First-principles data

[LDA+SOC] Fe2Si in P-3m1, +0.8% uniaxial strain along [0001]: density of states within about 0.2 eV of the Fermi level = 0.700 states/eV per atom, largest spin moment on one atom = 2.398 μB, largest orbital moment on one atom, in size = 0.049 μB
[HSE06] Ru2FeAl in Fm-3m, +1.6% biaxial strain in the (110) plane (remark: not the ground state): density of states within about 0.2 eV of the Fermi level = 0.572 states/eV per atom, spin polarisation near the Fermi level = 67.03 %, largest spin moment on one atom = 3.430 μB
[HSE06] Ti6O in P-31m, +2% uniaxial strain along [0001], other dimensions held: density of states within about 0.2 eV of the Fermi level = 0.481 states/eV per atom
[OFR2] PdMn in P4/mmm (remark: not the ground state): density of states within about 0.2 eV of the Fermi level = 0.355 states/eV per atom, mean Fermi velocity = 6.882 10⁵ m/s, spin polarisation near the Fermi level = -28.18 %, largest spin moment on one atom = 4.008 μB; vs expt.: PdMn (CuAuI type, P4/mmm): ordered moment = 4.4 μB (for Mn, 298 K, neutron diffraction)
[TASK] Nb6Co in I4/mmm, +1.5% uniaxial strain along [001]: density of states within about 0.2 eV of the Fermi level = 1.005 states/eV per atom
[rev-vdW-DF2] Sn2TaS2Se4 in P3m1: density of states within about 0.2 eV of the Fermi level = 0.297 states/eV per atom
[GGA-PBEsol] MnTe in P6_3/mmc, +2% biaxial strain in the (0001) plane: density of states within about 0.2 eV of the Fermi level = 0.404 states/eV per atom, mean Fermi velocity = 2.912 10⁵ m/s, largest spin moment on one atom = 3.804 μB, energy relative to the unstrained cell = 3.592 meV/atom, mean in-plane stress, positive in tension = 1.433 GPa; vs expt.: unstrained MnTe (P63/mmc): ordered moment = 4.35 μB (single crystal, for Mn, single-crystal neutron diffraction at 90 K)
[v2-sregTM] KSmSe2 in R-3m, +2% uniaxial strain along [11-20]: density of states within about 0.2 eV of the Fermi level = 1.055 states/eV per atom, mean Fermi velocity = 0.636 10⁵ m/s, spin polarisation near the Fermi level = 99.98 %, largest spin moment on one atom = 5.073 μB
[TM] CuZrMg2 in Cmcm: density of states within about 0.2 eV of the Fermi level = 0.727 states/eV per atom
[rev-vdW-DF2] IrPt in R-3m: density of states within about 0.2 eV of the Fermi level = 1.306 states/eV per atom, mean Fermi velocity = 4.942 10⁵ m/s
[HSE06] Au2Ni in C2/m, at 16 GPa (remark: doubtful: the cell isn't fully relaxed): density of states within about 0.2 eV of the Fermi level = 0.243 states/eV per atom, spin polarisation near the Fermi level = -15.74 %, largest spin moment on one atom = 0.956 μB
[GGA-PBEsol] Bi2AgPSe2 in I-4m2: density of states within about 0.2 eV of the Fermi level = 0.320 states/eV per atom
[GGA-PBEsol] Hf3IrAu2Al3 in P-62m: density of states within about 0.2 eV of the Fermi level = 0.496 states/eV per atom
[MVS] Pd6FeMg in P4/mmm, +2% biaxial strain in the (001) plane, other dimensions held: density of states within about 0.2 eV of the Fermi level = 0.811 states/eV per atom, spin polarisation near the Fermi level = -34.15 %, largest spin moment on one atom = 3.513 μB
[MS0] Co2N in P-31m: density of states within about 0.2 eV of the Fermi level = 0.865 states/eV per atom
[LDA] In3Cu in P6_3/mmc: density of states within about 0.2 eV of the Fermi level = 0.403 states/eV per atom
[GGA-PBEsol] Sr4AgCu3 in Pmm2, +0.5% uniaxial strain along [100]: density of states within about 0.2 eV of the Fermi level = 0.551 states/eV per atom, energy relative to the unstrained cell = 0.030 meV/atom, uniaxial stress, positive in tension = 0.145 GPa
[r²SCAN] CsTlRuH6 in F-43m: density of states within about 0.2 eV of the Fermi level = 0.916 states/eV per atom
[GGA-PBEsol] Al2NbV3N2 in P3m1, -1.5% biaxial strain in the (11-20) plane: density of states within about 0.2 eV of the Fermi level = 0.592 states/eV per atom, energy relative to the unstrained cell = 7.111 meV/atom, mean in-plane stress, positive in tension = -6.362 GPa
[LAK] Sn6ScMg in P4/mmm (remark: doubtful): density of states within about 0.2 eV of the Fermi level = 0.380 states/eV per atom
[LDA] Ga5CoHf in P4/mmm: density of states within about 0.2 eV of the Fermi level = 0.347 states/eV per atom
[revTPSS] VTi2ZrC4 in C2/m: density of states within about 0.2 eV of the Fermi level = 0.287 states/eV per atom
[r²SCAN] Zn4PbTe5 in R-3m (remark: doubtful): density of states within about 0.2 eV of the Fermi level = 0.243 states/eV per atom
[r²SCAN] SnNiPd6 in P4/mmm, on the lattice of Pd6NiGa: density of states within about 0.2 eV of the Fermi level = 1.142 states/eV per atom
[HSE06] Hg2Au2La in I4/mmm: density of states within about 0.2 eV of the Fermi level = 0.414 states/eV per atom
[r²SCAN] In2CaSb in P4/mmm, at 1.5 GPa: density of states within about 0.2 eV of the Fermi level = 0.396 states/eV per atom, mean Fermi velocity = 8.171 10⁵ m/s
[HSE06] ZrVCu2Sn4 in P4mm, on the lattice of ZrVCu2Ge4: density of states within about 0.2 eV of the Fermi level = 0.140 states/eV per atom
[TM] IrLaSiP in P4/nmm: density of states within about 0.2 eV of the Fermi level = 0.359 states/eV per atom
[LDA] Bi2AlGa in P6_3mc (remark: doubtful): density of states within about 0.2 eV of the Fermi level = 0.450 states/eV per atom
[r²SCAN] Ag2Pd3 in P4/mmm, +2% biaxial strain in the (001) plane (remark: doubtful): density of states within about 0.2 eV of the Fermi level = 0.784 states/eV per atom, energy relative to the unstrained cell = 4.119 meV/atom
[r²SCAN] Ta6WMo in I4/mmm: density of states within about 0.2 eV of the Fermi level = 1.061 states/eV per atom
[TM] TlPdF3 in Pm-3m: density of states within about 0.2 eV of the Fermi level = 0.297 states/eV per atom